Calculated properties

With revPBE, we obtain for B2 RuHf (Pm-3m) an elastic constant C44 of 80.77 GPa, a νH of 0.287, a longitudinal sound velocity vl (polycrystalline) of 4.932 km/s, an aggregate shear-wave velocity VS of 2.697 km/s and a Debye temperature from elastic constants of 345.7 K. Calculations on ZrVAl6 (P4/mmm) (+2.25% shear deformation between [110] and [001]) with DFT (PBEsol) yield a net spin moment of 0.2 μB/atom. Calculations on CoAl7 (Pmmm) ((001) plane strained biaxially by +1.5%) with MEAM (force field) yield a mean atomic volume of 15 A^3/atom. Calculations on InTe (P63/mmc) ((0001) plane strained biaxially by -3.6%) with PBE+D3 yield a total energy per atom referenced to zero strain of 19.58 meV per atom and an average in-plane stress (tensile positive) of -2.492 GPa. With DFT (r2SCAN), we obtain for MgCd2S3 (P63mc) ((10-10) plane strained biaxially by -1%) a cell parameter along the c axis of 19.84 Å, a theoretical density of 3.936 g/cm^3, an average nearest-neighbor distance ⟨dNN⟩ of 2.489 Å, a shortest S–neighbor distance in the first coordination shell of 2.439 Å, a maximum distance from S to its first-shell neighbors of 2.544 Å and an out-of-plane strain normal to (10-10) of 1.119 %. With DFT (LDA), we obtain for HfSiC2 (P3m1) (+2.25% shear deformation between [1-100] and [0001]) a calculated band-gap energy of 1.0 eV. With PET-MAD-S 1.6 (machine-learned potential), we obtain for GeSc2Se2Te2 (Imm2) a formation energy of -1.1 eV per atom. With SevenNet-l3i5 (machine-learned potential), we obtain for ilmenite-type LiNbO3 (R-3) a mean atomic volume of 12 A^3/atom. Experimentally, it has a volume of 11.26 Å³/atom (diffraction). With Stillinger-Weber (force field), we obtain for Cd3Hg3S5Se (P3m1) (remark: without LO-TO splitting) a maximum zone-center phonon frequency (no LO-TO splitting) of 376 cm-1. Calculations on Hf3Ti5N8 (Pmmm) (under uniaxial strain of +0.8% in the [100] direction) with DFT (PBE) yield a maximum distance from Hf to its first-shell neighbors of 2.223 Å and a mean ε_trans of -0.128 %. With PBE0@PBE, we obtain for BaCdBiF (P4/nmm) a calculated minimum direct band gap of 1.428 eV. With PET-MAD-S 1.6 (machine-learned potential), we obtain for SrVN2 (P4/nmm) (P = 20 GPa) a mean atomic volume of 12 A^3/atom. Calculations on InGaP2 (P3m1) (-1.2% biaxial strain in the (0001) plane) with DFT (r2SCAN) yield a mean atomic volume of 23 A^3/atom. Calculations on NaZnCO3F (P-6m2) (P = 2 GPa) with DFT (PBE) yield a CBM effective mass of 0.43 m0. Calculations on CdZnO2 (P3m1) with hybrid DFT (HSE06) yield a calculated band-gap energy of 1.5 eV. Calculations on Pb2TiFeO6 (P4/mmm) with hybrid DFT (HSE06) yield a net spin moment of 0.4 μB/atom. With MACE-MPA-0 (machine-learned potential), we obtain for InB2N2P (P3m1) (remark: doubtful: it relaxed to a cell whose proportions differ from the given one's by over 8%; without LO-TO splitting) a maximum zone-center phonon frequency (no LO-TO splitting) of 990 cm-1. With SevenNet-l3i5 (machine-learned potential), we obtain for Na2ZnMnO4 (P-6m2) an elastic constant C44 of 33.03 GPa, a νH of 0.334, a longitudinal sound velocity vl (polycrystalline) of 5.001 km/s, an aggregate shear-wave velocity VS of 2.499 km/s and a Debye temperature from elastic constants of 352.0 K. With DFT (PBEsol), we obtain for In2O3 (P-3m1) a CBM effective mass of 0.12 m0. Experimentally, In2O3 (cubic, Ia-3) has an electron mass of 0.3 m_e. Calculations on a 2D sheet of FeCl2 with hybrid DFT (HSE06) yield a largest single-site spin moment (m_max) of 3.636 Bohr magnetons. Calculations on BiSbSeTe2 (C2/m) ((100) plane strained biaxially by +0.8%) with r2SCAN+D3(BJ) yield an a-axis lattice constant of 20.38 Å, a lattice constant b of 4.282 Å, a cell parameter along the c axis of 7.429 Å, a theoretical density of 6.864 g/cm^3, an average nearest-neighbor distance ⟨dNN⟩ of 3.003 Å and a shortest Sb–neighbor distance in the first coordination shell of 2.959 Å. Calculations on InGa3Al2N6 (Cm) ((010) plane strained biaxially by +3%) with DFT (PBEsol) yield a calculated minimum direct band gap of 1.224 eV. With PET-OMAD-S (machine-learned potential), we obtain for GeSi9C2 (Pm) (under uniaxial strain of -1% in the [100] direction) a mean atomic volume of 16 A^3/atom. Calculations on WSi2 (P6/mmm) with DFT (r2SCAN) (remark: doubtful) yield a ⟨vF⟩ of 7.732 10⁵ m/s. Calculations on InGaNSb (P3m1) with DFT (PBEsol) yield a formation energy of 0.1 eV per atom. Calculations on KZnCoF6 (C2/m) with PBE+U yield a formation energy of -2.6 eV per atom. Calculations on HfGe2TiO8 (C2/m) ((010) plane strained biaxially by -1%) with hybrid DFT (HSE06) yield a calculated minimum direct band gap of 3.127 eV. With PW91, we obtain for zinc-blende BP (F-43m) a calculated band-gap energy of 1.3 eV. When it is measured, the band gap is 2.1 eV. Calculations on marcasite-type CoSb2 (under uniaxial strain of +1% in the [010] direction) with DFT (PBEsol) yield a mean atomic volume of 20 A^3/atom. Calculations on Co3O4 (Fd-3m) with CHGNet 0.3.0 (machine-learned potential) (remark: not the ground state) yield a mean atomic volume of 10 A^3/atom. Measurements on Co3O4 (Fd-3m) find a volume of 9.43 Å³/atom (301 K, diffraction). Calculations on SrPbTi2O6 (P4/mmm) ((001) plane strained biaxially by +0.75%) with revTPSS yield a mean atomic volume of 12 A^3/atom. Calculations on Ba2LaTaO6 (R-3) (P = 4 GPa) with DFT (PBE) yield an a-axis lattice constant of 6.142 Å, a cell parameter along the c axis of 14.72 Å, a theoretical density of 7.154 g/cm^3, an average nearest-neighbor distance ⟨dNN⟩ of 2.181 Å, a shortest O–neighbor distance in the first coordination shell of 2.007 Å and a maximum distance from O to its first-shell neighbors of 2.007 Å.